First-principles data

LaScHfPt2 (space group F222); HSE06 hybrid DFT; average volume per atom: 23 Å³ per atom
IrAsTe (space group #29); r2SCAN meta-GGA; average volume per atom: 20 Å³ per atom
Y2CSe (space group R-3m); DFT (PBEsol); average volume per atom: 19 Å³ per atom
Y2PtIn (space group #123); r2SCAN meta-GGA; average volume per atom: 24 Å³ per atom
WPd4 (space group #87); EAM (force field); average volume per atom: 16 Å³ per atom
ordered K0.5Li0.5TaO3 (space group #146); DFT-LDA; average volume per atom: 12 Å³ per atom
TiAu8 (space group #139); SevenNet-0 (machine-learned potential); average volume per atom: 18 Å³ per atom
HfTiSe4 (space group C2/m); r2SCAN+D3(BJ); average volume per atom: 24 Å³ per atom
Sc2RuNi (space group #123); DFT (PBEsol); average volume per atom: 16 Å³ per atom
PdCu2Al3 (space group #123); DFT (PBEsol); average volume per atom: 13 Å³ per atom
YbPb (space group #123); r2SCAN meta-GGA (remark: doubtful); average volume per atom: 28 Å³ per atom; vs lab value: volume 28.72 Å³/atom (diffraction)
PdAuCuSn4 (space group #10); PET-MAD-S 1.6 (machine-learned potential); average volume per atom: 22 Å³ per atom